compound & symmetry & system & method & remark & result & observed \\
\hline
spinel germanium nitride & - & - & LDA & - & electron effective mass m* 0.39 m_0 & - \\
TiAsCl & P3m1 & +0.5% biaxial strain in the (0001) plane & LDA & - & volume 19.7 Å³ per atom & - \\
Hf2ZrS6 & C2/m & -3% equibiaxial strain in (001) & PET-OMat-S+D3(BJ) (machine-learned potential) & - & volume 20.7 Å³ per atom & - \\
Ru6GaSn & P-6m2 & - & PBEsol & - & theoretical density 11.58 g/cm3; ⟨dNN⟩ 2.681 Å; unit cell dimension a 5.493 Å; length of lattice vector c 4.362 Å; average Ru-site bond length (12 nearest neighbors) 2.722 Å & - \\
Y3Mn4Si4 & Immm & - & PBE & - & total magnetic moment per atom 0.00 Bohr magnetons per atom & - \\
rhombohedral gallium fluoride & - & in the AlF3 lattice & GLLB-SC & - & theoretical minimum direct band gap 8.816 eV & unstrained GaF3 (rhombohedral, R-3c): band gap 9.6 eV \\
RhNiAl2 & P4/mmm & -3.6% biaxial strain in the (001) plane & PBEsol & - & volume 12.3 Å³ per atom & - \\
ordered Sn0.2Si0.8C & I-4m2 & - & PBE & doubtful & mh* (harmonic average over directions) 0.519 m_0 & - \\
lithium bismuthate & R-3 & - & PBEsol & - & theoretical density 7.042 g/cm3; ⟨dNN⟩ 2.098 Å & - \\
Sc3LaC & Pm-3m & - & MACE-MPA-0 (machine-learned potential) & - & lowest zone-center optical phonon frequency (negative if imaginary) 76.37 cm⁻¹ & - \\
lutetium fluoride & P-3m1 & -1.2% uniaxial strain parallel to [0001] & PBE & doubtful & volume 13.7 Å³ per atom & - \\
scandium oxide & R-3c & - & rigid-ion Morse (force field) & - & volume 11.7 Å³ per atom & Sc2O3 (Ia-3): volume 11.89 Å³/atom (296 K, diffraction) \\
Cu3Au-type Pt3Ni & - & - & MACE-MPA-0 (machine-learned potential) & - & volume 14.6 Å³ per atom & - \\
ZnPb3O4 & I4mm & - & PBE+D3(BJ) & without LO-TO splitting & ω_max(Γ) 516 cm⁻¹ & - \\
ordered In0.5Ga0.5Se & I222 & -0.75% equibiaxial strain in (001) & PET-OMAD-S (machine-learned potential) & - & strain energy Es 0.601 meV per atom; average in-plane stress (σxx + σyy)/2 (tensile > 0) -0.532 GPa & - \\
SiGe3 & Cmcm & - & PET-OMat-S (machine-learned potential) & without LO-TO splitting & ω_max(Γ) 380 cm⁻¹ & - \\
InAlO3 & P63/mmc & - & PBEsol & without LO-TO splitting & ω_max(Γ) 760 cm⁻¹ & - \\
potassium lutetium sulfide & R-3m & at p = 0.5 GPa & PBE & - & electron effective mass m* 0.53 m_0 & - \\
LaScMn2O6 & P-3m1 & - & PW91 & - & total magnetic moment per atom 0.80 Bohr magnetons per atom & - \\
ordered WGe0.5Si0.5 & P-6m2 & - & r2SCAN & - & incompressibility 221 GPa & - \\
WCrTe4 & P-6m2 & +2.4% equibiaxial strain in (0001) & optB88-vdW & - & theoretical bandgap 0.00 eV & - \\
ordered Sb2S1.5Se1.5 & - & free-standing 2D crystal, under an in-plane biaxial strain of +1% & HSE06 & doubtful & electron affinity (EA) 4.52 eV & - \\
ordered In0.5Sc0.5N & P4/mmm & - & SevenNet-l3i5 (machine-learned potential) & without LO-TO splitting & ω_max(Γ) 472 cm⁻¹ & - \\
AgMo3 & R-3m & - & PBEsol & - & electronic DOS in a window of about ±0.4 eV centered on the Fermi energy 1.171 states/eV per atom & - \\
ordered Cd0.5Zn0.5S0.75Se0.25 & P3m1 & +1.5% equibiaxial strain in (0001) & PBEsol & - & strain energy Es 3.144 meV per atom; average in-plane stress (σxx + σyy)/2 (tensile > 0) 1.630 GPa & - \\
PtPd3Si4 & Pm & +3.6% biaxial strain in the (010) plane & PBE & - & electronic DOS in a window of about ±0.2 eV centered on the Fermi energy 0.291 states/eV per atom; strain energy Es 16.29 meV per atom; average in-plane stress (σxx + σyy)/2 (tensile > 0) 4.498 GPa & - \\
ordered Ti0.75Zr0.25Si & Pmmm & - & PBE & - & formation energy from the elements -0.51 eV per atom & - \\
ZrTiH4 & C2/m & -3% biaxial strain in the (001) plane & PBE & - & longest Zr–X distance (X = first-shell neighbor) 2.124 Å; strain component in the direction normal to (001) 4.668 % & - \\
Si3Ge2Sn & Imm2 & +2.4% biaxial strain in the (001) plane & GFN1-xTB (tight binding) & - & strain energy Es 8.403 meV per atom; average in-plane stress (σxx + σyy)/2 (tensile > 0) 2.252 GPa & - \\
Sn6S & P-31c & - & PBEsol & doubtful: it includes the strain energy of another functional's geometry & formation energy from the elements -0.11 eV per atom & - \\
ZrWO5 & I4mm & at p = 4.5 GPa & PBE & - & volume 19.0 Å³ per atom & - \\
TaReS2Se2 & P3m1 & - & vdW-DF-C09 & doubtful: it includes the strain energy of another functional's geometry & formation energy from the elements -0.70 eV per atom & - \\